First-principles data

r2SCAN+rVV10 predicts that tetragonal MgSi₅P₂ (P4̄m2) has a volume per atom of 20 Å3/atom.
r2SCAN meta-GGA predicts that tetragonal TiNiPt₂ intermetallic (P4/mmm) has a majority-minus-minority spin polarisation of the current of 0.00 %, a lowest plasma frequency ωp along any direction of 2.35 eV, a maximum plasma frequency over all directions of 2.67 eV, a resistivity–mean free path product of 43.9 10⁻¹⁶ Ω m², a ρ0λ along the optimal transport axis of 41.4 10⁻¹⁶ Ω m² and a worst-axis ρλ product of 50.1 10⁻¹⁶ Ω m².
HSE06 hybrid DFT predicts that Na3TaO4 (C2/c) has a calculated smallest direct gap of 6.43 eV.
Boltzmann equation in r2SCAN+U+rVV10 gives cubic manganese chloride (MnCl₂) (Fd3̄m) (temperature: 300) (remark: without scattering by spins) an average κL at 300 K (r2SCAN+U+vdW) of 2.8 W/mK, a lattice thermal conductivity along the least conductive direction at 300 K (BTE, r2SCAN+U) of 2.76 W/mK and a κ_lat anisotropy ratio (max/min) at 300 K from BTE calculations using r2SCAN with a Hubbard U correction of 1.00.
r2SCAN meta-GGA gives hexagonal Ba₄Y₃AgAl₄O₁₅ (P6₃mc) a volume per atom of 14 Å3/atom.
r2SCAN meta-GGA gives tetragonal scandium copper nitride (Sc₂CuN) (P4/mmm) a magnetization M of 0.0 Bohr magnetons per atom.
r2SCAN meta-GGA predicts that a (011)-oriented surface of triclinic yttrium bismuth molybdenum oxide (YBi₇Mo₄O₂₄) (P1) has a specific surface energy of 0.6 J/m2.
r2SCAN meta-GGA gives a (100)-oriented surface of monoclinic HBO₂ (C2) an ionization potential (IP) of 8.2 eV.
r2SCAN meta-GGA gives tetragonal yttrium boride (YB₄) (P4/mbm) a r2SCAN full-QHA average linear CTE at 300 K of 5.6 10⁻⁶/K, a percentage of the positive CTE contribution offset by negative-Grüneisen modes at 300 K (r2SCAN) of 0.00 % and a mean (∂P/∂T)_V (300–1000 K, r2SCAN) of 4.02 MPa/K. Experimentally, YB4 (P4/mbm) has a linear thermal expansion coefficient of 7.68 10⁻⁶/K (ceramic, 293 to 1273 K, quasi-isotropic mean, pressed and sintered).
r2SCAN meta-GGA predicts that cubic Th₃Ni₄In₁₃ intermetallic (Pm3̄n) has an E_form of -0.4 eV per atom.
Meep, on r2SCAN+U with the gap of HSE06 gives tetragonal yttrium copper oxide (YCu₂O₄) (I4₁/a) a polarization extinction ratio (PER) of the wire grid at 365 nm of 11.3 dB and a 365 nm transmittance as a wire-grid polarizer of 78 %.
HSE06 hybrid DFT gives monoclinic strontium iridium oxide (SrIr₂O₄) (P2₁/m) a calculated smallest direct gap of 3.30 eV.
Boltzmann equation in r2SCAN+U predicts that LiCo4GaO8 (R-3m) has a coherence fraction κC/κL at 300 K (r2SCAN+U, BTE) of 1.30 %, a κ_lat anisotropy ratio (max/min) at 300 K from BTE calculations using r2SCAN with a Hubbard U correction of 1.01, a lattice thermal conductivity along the least conductive direction at 300 K (BTE, r2SCAN+U) of 59.92 W/mK, an average phonon linewidth-to-frequency ratio at 300 K from the Boltzmann transport equation with r2SCAN+U of 0.29 % and a mean phonon thermal conductivity κph at 300 K calculated using r2SCAN with a Hubbard U correction of 60.1 W/mK.
r2SCAN+DMFT at 600 K with no U on the anions predicts that monoclinic scandium titanium nitride (Sc₇Ti₄N₁₂) (C2/m) (double counting: following, bands: r2scan, kelvin: 600, wavelength: 5000) has a PM-phase bandgap Eg in the DMFT calculation of optical spectra of 0.0 eV, a 5000 nm optical reflectivity within DMFT of 93 %, an absorption coefficient at a wavelength of 5000 nm from dynamical mean-field theory of 28.7 per μm, an optical spectral weight ratio SW_DMFT/SW_band (0.5 eV cutoff) of 102 %, a DMFT solar absorptance of a flat surface of 70 % and a visible light transmittance of a 10 nm metal film (DMFT) of 55 %.
perturbation theory (r2SCAN) predicts that MgNb2Co3Sb3 (Imm2) (temperature: 600, bands: hse06, carriers: holes, doping: 19) has an ε∞ (AMSET input) of 18.9.
HSE06 hybrid DFT predicts that BaPbZrPoO6 (C2/c) has an E_form of -2.1 eV per atom.
r2SCAN meta-GGA predicts that rhombohedral Sr₇LaTa₆V₂O₂₄ (R3) has a volume per atom of 13 Å3/atom.
HSE06 hybrid DFT predicts that In2TeO6 (P42/mnm) (temperature: 300) has a phonon thermal conductivity in the direction of highest conductivity at 300 K from HSE06 Boltzmann transport calculations of 22.38 W/mK, an average isotopically pure lattice thermal conductivity at 300 K (BTE, HSE06) of 21.11 W/mK, a fractional four-phonon scattering rate Γ4/Γ_tot of heat-carrying phonons at 300 K from the HSE06 Boltzmann transport equation (BTE) of 4.5 %, a thermal-conductivity-weighted median phonon mean free path at 300 K from HSE06 BTE calculations of 82.9 nm, an a-axis lattice thermal conductivity at 300 K (BTE, HSE06) of 20.16 W/mK and a lattice contribution to the thermal conductivity along b at 300 K (Boltzmann transport, HSE06 hybrid functional) of 20.16 W/mK.
r2SCAN+rVV10 gives orthorhombic lead platinum oxide (PbPtO₂) (Pccm) a volume per atom of 15 Å3/atom.
DD-r2SCANH with spin-orbit coupling gives monoclinic ordered In₀.₄Al₀.₆Sb (C2) a calculated Eg of 1.4 eV.
r2SCAN meta-GGA predicts that triclinic Rb₅Ge₂H₄ (P1̄) has an E_form of -0.1 eV per atom.
HSE06 hybrid DFT predicts that monazite-type NdAsO₄ (remark: 4f levels left out) has a calculated smallest direct gap of 6.34 eV and a calculated E_gap with SO coupling of 6.27 eV.
r2SCAN+DMFT at 600 K with a fixed double counting, paramagnetic, with an assumed rate for phonons predicts that monoclinic Co₅Pt₂ intermetallic (C2/m) has an electrical resistivity at 600 K from dynamical mean-field theory of 27 micro-ohm cm.
r2SCAN+rVV10 gives a (001)-oriented surface of orthorhombic Sn₃TeS₅ (I2₁2₁2₁) an ionization potential (IP) of 5.5 eV.
r2SCAN meta-GGA gives orthorhombic Na₅C₄S₂ (Cmcm) (spin polarisation off) a volumetric mass density of 1.97 g/cm^3, a cohesive energy per atom of 4.45 eV per atom and a density of states at the Fermi energy of 0.129 per eV per atom.
r2SCAN meta-GGA gives TlYCdTe3 (Cmcm) a volume per atom of 34 Å3/atom.
a model fitted to full electron-phonon transport (PBEsol, on bands fitted to HSE06's, with spin-orbit coupling) gives tetragonal copper gold tantalum telluride (Cu₂AuTaTe₄) (P4̄2m) (carriers: holes) a peak directionally averaged thermoelectric power factor for holes, predicted by a model fit to full matrix elements of 33 μW/(cm K²).
DFT (PBEsol) predicts that hexagonal ordered NbSe₀.₂S₀.₈ (P6̄m2) has a shear elastic modulus of 102 GPa and an E of 259 GPa.
r2SCAN+rVV10 predicts that the (10-10) surface of BaHfSe3 (P63/mmc) has a specific surface energy of 0.3 J/m2.
HSE06 hybrid DFT predicts that GdBiV2O8 (I-4m2) has a calculated smallest direct gap of 4.48 eV. When GdBiV2O8 (alloy, I41/amd) is measured, the band gap is 2.6 eV (diffuse reflectance).
r2SCAN+rVV10 predicts that a (111)-oriented surface of cubic Tl₃AsS₃ (P2₁3) has a specific surface energy of 0.3 J/m2.
r2SCAN+rVV10 predicts that monoclinic PbAs₂Te₄ (P2₁/m) has a shear elastic modulus of 15 GPa and an E of 38 GPa.